First-principles data

| crystal | space group | system | functional | V/N [A^3/atom] | experiment |
|---|---|---|---|---|---|
| In₃Al₂N₃As₂ | R3m | under an applied pressure of 1.5 GPa | PBEsol | 17.5 | - |
| TlSnF₃ | R3̄ | - | rVV10 | 20.2 | - |
| Ti₃Ir₂NiAl₃ | P6̄2m | +3% (0001) biaxial strain | HSE06 | 15.2 | - |
| PtB | I4/mmm | - | MS-B86bl | 13.7 | PtB (P63/mmc): volume = 9.91 Å³/atom (diffraction) |
| PtNiAl₂ | Fm3̄m | - | r2SCAN | 13.1 | - |
| AlLaSn | P6₃/mmc | - | HSE06 | 26.5 | - |
| Li₂ZnSi | F4̄3m | - | LDA | 12.7 | Li2ZnSi (P-3m1): volume = 16.06 Å³/atom (diffraction) |
| BaPb₃Sb₂O | I4mm | - | LDA | 28.2 | - |
| In₃Ga₅P₂As₆ | R3m | - | CAM-B3LYP | 24.2 | - |
| Nb₃B₄ | Immm | - | r2SCAN+D3(BJ)-ATM | 10.4 | volume = 10.97 Å³/atom (diffraction) |
| BiGaF₆ | R3̄ | +0.5% (112̄0) biaxial strain | r2SCAN | 14.6 | - |
| Sc₂C | Pnnm | - | r2SCAN | 17.0 | - |
| BaPtSn2Si | I4mm | - | HSE12s | 24.1 | - |
| LiRhF4 | Cmmm | - | r2SCAN | 11.1 | - |
| SOI₂ | P2₁/m | - | SevenNet-l3i5+D3(BJ) (machine-learned potential) | 29.3 | - |
| Ta₂VCu | P4₂/mmc | - | BEEF-vdW | 15.9 | - |